Task: estimate the DFT (r2SCAN) result for RhCoPt2 [R-3m] (remark: doubtful).
Answer: volume 14 Å³/atom

Task: estimate the r²SCAN+D4 result for Ba2MgSeO6 [Fm-3m].
Answer: volume 13 Å³/atom

Task: estimate the DFT (r2SCAN) result for intermetallic CoNiCu6 [R3m].
Answer: volume 11 Å³/atom

Task: estimate the DFT (r2SCAN) result for platinum disulfide [Fd-3m].
Answer: volume 21 Å³/atom
In the lab, PtS2 (P-3m1) shows a volume of 18.26 Å³/atom (diffraction).